1. Hg₃PbS₄ (P-43m, #215): MS1 ΔH_f -0.1 eV atom⁻¹
2. SnGe3O6 (R3): r2SCAN+rVV10 lowest zone-center optical phonon frequency (negative if imaginary) 133.6 cm-1
3. SrZn₂F₆ (C2/m, #12): MS0 calculated E_gap 5.0 eV
4. SnVAsO6 (P312): r2SCAN+rVV10 (remark: not the ground state) volume per atom 10 Å³/atom
5. Ti₃Si (I4/mmm, #139), on the lattice of Ti3Ge: PET-OMat-S (machine-learned potential) lowest zone-center optical phonon frequency (negative if imaginary) 145.3 cm-1
6. BaFeO3 (Pm-3m): PBEsol a-axis length 3.884 angstrom, mass density 6.832 g/cc, mean distance to the closest neighbouring atom 2.103 angstrom, smallest first-neighbour distance of oxygen 1.942 angstrom, longest O–neighbour distance in the first coordination sphere 1.942 angstrom; vs measured: a = 3.97 Å (cubic perovskite, powder); BaFeO3 (perovskite type): density = 6.303 g/cm³ (X-ray cell volume)
7. WAg₃ (Pmmm, #47): EAM (force field) bulk modulus K 122 GPa
8. Y₃InN (Pm-3m, #221), +1.5% biaxial strain in the (001) plane: BEEF-vdW volume per atom 23 Å³/atom